Q: What does r²SCAN give for C15 NbCo₂ (-1.2% uniaxial strain along [111])?
A: The cell volume per atom is 12.3 Å³ per atom.
Measurements on unstrained NbCo2 (Fd-3m) find a volume of 12.95 Å³/atom (diffraction).

Task: estimate the HSE06 result for Pd3Ni3GeSi5 (P4mm) (-2.4% uniaxial strain along [110]).
Answer: cell volume per atom 12.8 Å³ per atom

Q: What does PBEsol give for Pb2SnCdTe4 (R3m) (R3m order with 30% unlike pairs)?
A: The cell volume per atom is 31.2 Å³ per atom.

Q: What does MACE-MPA-0+D3(BJ) (machine-learned potential) give for orthorhombic C₆H₁₁NO₂ (Pna2₁, #33) (at 4 GPa)?
A: The cell volume per atom is 7.4 Å³ per atom.

Q: What does rMS-RPBEl give for ThCr2Si2-type NpCo₂Si₂ (remark: not the ground state)?
A: The cell volume per atom is 14.2 Å³ per atom.

Q: What does r2SCAN+rVV10 give for triclinic C₃H₃N₇S₃ (P-1, #2) (at 4.5 GPa)?
A: The cell volume per atom is 11.1 Å³ per atom.

Task: estimate the PBEsol result for rhombohedral Ba₄ZrTaRu₂O₁₂ (R-3m, #166).
Answer: cell volume per atom 14.0 Å³ per atom

Q: What does r2SCAN+rVV10 give for trigonal Hf₂TaWS₈ (P3m1, #156)?
A: The cell volume per atom is 20.4 Å³ per atom.

Q: What does PBEsol give for Pt2Si (I4/mmm) (+1.2% biaxial strain in the (100) plane)?
A: The cell volume per atom is 15.5 Å³ per atom.
Experiment gives unstrained Pt2Si (I4/mmm) a volume of 15.49 Å³/atom (diffraction).

Q: What does PET-OMat-S (machine-learned potential) give for orthorhombic LaYO₃ (Imma, #74) (-1% biaxial strain in the (100) plane)?
A: The cell volume per atom is 15.5 Å³ per atom.

Q: What does HSE06+D3 give for monoclinic C₆H₈N₈O₈ (C2/m, #12) (at 4.5 GPa)?
A: The cell volume per atom is 8.3 Å³ per atom.
In the lab, C6H8N8O8 (C2/m) at ambient pressure shows a volume of 9.69 Å³/atom (294 K, diffraction).

Q: What does r²SCAN give for trigonal Cd₆S₂SeTe₃ (P3m1, #156)?
A: The cell volume per atom is 30.8 Å³ per atom.

Q: What does MACE-MPA-0 (machine-learned potential) give for Ir5Pt (P4/mmm)?
A: The cell volume per atom is 14.5 Å³ per atom.

Q: What does r²SCAN give for double perovskite Ba₂YSbO₆?
A: The cell volume per atom is 15.0 Å³ per atom.

Q: What does r2SCAN+rVV10 give for orthorhombic IrCuAl₂ (Cmme, #67)?
A: The cell volume per atom is 13.2 Å³ per atom.

Task: estimate the r²SCAN result for triclinic NiPtCu₁₂ (P-1, #2).
Answer: cell volume per atom 11.7 Å³ per atom

Q: What does r²SCAN give for Nb4ReMo (Cmmm) (at 4.5 GPa)?
A: The cell volume per atom is 16.6 Å³ per atom.

Task: estimate the PBEsol result for rhombohedral VFe₄AlSi₂ (R3m, #160) (R3m order with 25% unlike pairs).
Answer: cell volume per atom 10.7 Å³ per atom

Task: estimate the r2SCAN+D3(BJ) result for hexagonal PdSe₂ (P6₃/mmc, #194).
Answer: cell volume per atom 20.8 Å³ per atom
In the lab, PdSe2 (Pbca) shows a volume of 21.20 Å³/atom (diffraction).

Task: estimate the SCAN+rVV10 result for Ca3SeO6 (R-3).
Answer: cell volume per atom 12.1 Å³ per atom

Task: estimate the SevenNet-l3i5 (machine-learned potential) result for CdRh2Se4 (C2/m).
Answer: cell volume per atom 22.0 Å³ per atom

Task: estimate the PET-OMat-S (machine-learned potential) result for monoclinic BaN₆ (P2₁/m, #11).
Answer: cell volume per atom 17.0 Å³ per atom

Q: What does LDA give for CsCl-type TiPd?
A: The cell volume per atom is 14.9 Å³ per atom.
Experiment gives TiPd (Pm-3m) a volume of 16.08 Å³/atom (diffraction).

Task: estimate the r²SCAN result for trigonal Cd₂SnSe₃ (P-3m1, #164).
Answer: cell volume per atom 24.4 Å³ per atom

Task: estimate the MACE-MPA-0 (machine-learned potential) result for Zr3TiSe8 (Cmmm).
Answer: cell volume per atom 26.4 Å³ per atom

Q: What does HSE06 give for Ti3NbC2N2 (R3m) (-1.5% uniaxial strain along [11-20])?
A: The cell volume per atom is 9.9 Å³ per atom.

Q: What does PBEsol give for orthorhombic Zr₃Ni₄Ge₂Si₂ (Immm, #71)?
A: The cell volume per atom is 14.3 Å³ per atom.

Task: estimate the r²SCAN result for trigonal YScGa₂O₆ (P-3, #147).
Answer: cell volume per atom 11.6 Å³ per atom

Q: What does r²SCAN give for tetragonal Ni₈B₃C (P422, #89) (-1.2% biaxial strain in the (110) plane)?
A: The cell volume per atom is 8.4 Å³ per atom.

Q: What does PBEsol give for orthorhombic URh₂Si₂ (Fmmm, #69)?
A: The cell volume per atom is 15.7 Å³ per atom.
Measurements on URh2Si2 (I4/mmm) find a volume of 15.94 Å³/atom (diffraction).

Q: What does PET-OMat-S (machine-learned potential) give for trigonal ordered Zn₀.₈₇₅Hg₀.₁₂₅Se₀.₈₇₅Te₀.₁₂₅ (P3m1, #156) (-1% uniaxial strain along [0001])?
A: The cell volume per atom is 25.1 Å³ per atom.

Q: What does r2SCAN+D3(BJ) give for InSnS3 (C2/m)?
A: The cell volume per atom is 24.6 Å³ per atom.